Sc₂InAl₃Cd₃O₁₂ in Cm, on the lattice of Sc2InAl3Mg3O12 / DFT (r2SCAN) / me*: 0.47 m₀
ZnTe in F-43m, +1% biaxial strain in the (001) plane / DFT (r2SCAN) / average volume per atom: 29 Å^3/atom [observed: unstrained ZnTe (F-43m): volume = 28.22 Å³/atom (diffraction)]
ordered Cd₀.₅Hg₀.₂₅Zn₀.₂₅S in P3m1, -0.8% biaxial strain in the (0001) plane / PBE+D3(BJ) / me*: 0.09 m₀
OsSnSe in Pmn21 / GW (G₀W₀@PBE) / computed smallest direct gap: 1.185 eV